First-principles data

Within DFT-HSE06, CoNi₂PtW₂ in P4mm, No. 99 (remark: doubtful) is found to have a V/N of 13.3 Å^3/atom.
Within MACE-MPA-0 (machine-learned potential), ScPb2TaO6 in P4/mmm is found to have a V/N of 13.8 Å^3/atom.
Within DFT-PBEsol, Li8Hg in I4/mmm is found to have a V/N of 18.4 Å^3/atom.
ordered Hf₀.₇₅Zr₀.₂₅O₂ in P-4m2, No. 115 (under biaxial strain of -1% in the (110) plane) was studied in optB88-vdW, where its V/N equals 11.2 Å^3/atom.
Within WC, δ′-dititanium nitride in I4₁/amd, No. 141 is found to have a V/N of 12.4 Å^3/atom. Measurements on it find a volume of 12.58 Å³/atom (diffraction).
Within rVV10, Bi₂GeSb₂Te₇ in P-3m1, No. 164 is found to have a V/N of 33.9 Å^3/atom.
Within DFT-r2SCAN, MgBi2O6 in P-31m is found to have a V/N of 12.9 Å^3/atom.
Ag₂B₂S₃Se in C2, No. 5 (ordering with C2 symmetry, 54% of pairs unlike) was studied in DFT-r2SCAN, where its V/N equals 16.8 Å^3/atom.
Within DFT-r2SCAN, B₂Nb₃ in P4/mbm, No. 127 (under biaxial strain of -1.2% in the (001) plane) is found to have a V/N of 12.5 Å^3/atom.
B2 RuTi in Pm-3m, No. 221 was studied in PET-OMAD-S (machine-learned potential), where its V/N equals 14.1 Å^3/atom. Measurements on it find a volume of 14.42 Å³/atom (diffraction).
Within DFT-r2SCAN, YFe2 in Fd-3m (remark: doubtful) is found to have a V/N of 16.5 Å^3/atom.
Within rVV10, C₄H₉NO₄Se in Pc, No. 7 (at 3 GPa) is found to have a V/N of 8.7 Å^3/atom.
Ba₂In₂OP₂ in I4/mmm, No. 139 was studied in BLYP, where its V/N equals 28.6 Å^3/atom.
B₃ReU in P6₃/mmc, No. 194 (under biaxial strain of +3.6% in the (0001) plane) was studied in r2SCAN+SOC, where its V/N equals 12.0 Å^3/atom. Experimentally, unstrained B3ReU (P63/mmc) has a volume of 11.40 Å³/atom (diffraction).
Within DFT-PBEsol, Al₂CZn in R-3m, No. 166 is found to have a V/N of 14.5 Å^3/atom.
ordered Sr₀.₅Ca₀.₅P₂ in C2, No. 5 was studied in vdW-DF3-opt1, where its V/N equals 21.5 Å^3/atom.